HSE06 run on Be13SnTe14 (P3m1) finished: calculated band-gap energy = 1.0 eV
r2SCAN run on Sr2Hf3O8 (strontium hafnium oxide) (#12) finished: calculated band-gap energy = 4.8 eV
HSE06 run on TlGa5Te8 (thallium gallium telluride) (#119) finished: calculated band-gap energy = 1.2 eV
HSE06 run on BaCa2MgCd5AsP5 (Cm) finished: calculated band-gap energy = 1.5 eV
HSEsol run on Li2Ti3Pd2AgIn3 (#44) finished: calculated band-gap energy = 0.6 eV
r²SCANh run on Ca4GeN4 (#82) finished: calculated band-gap energy = 1.1 eV
HSE06 run on Pb4Lu2O7 (lead lutetium oxide) (#111) finished: calculated band-gap energy = 0.9 eV
HSE06 run on SrOs3PtSb12 (strontium osmium platinum antimonide) (#148) finished: calculated band-gap energy = 0.6 eV
r2SCAN run on Cu2MgZrO4 (copper magnesium zirconium oxide) (#10) finished: calculated band-gap energy = 2.1 eV
HSE06 run on NaSc5Ni4Bi4Te2 (P3m1) finished: calculated band-gap energy = 0.2 eV
HSE06 run on PbIn2S4 (lead indium sulfide) (#62) finished: calculated band-gap energy = 2.1 eV
HSE06 run on Bi2O2(TeO3) (Cmc21) finished: calculated band-gap energy = 3.7 eV; vs observed: Bi2O2(TeO3) (Aem2): band gap = 3.21 eV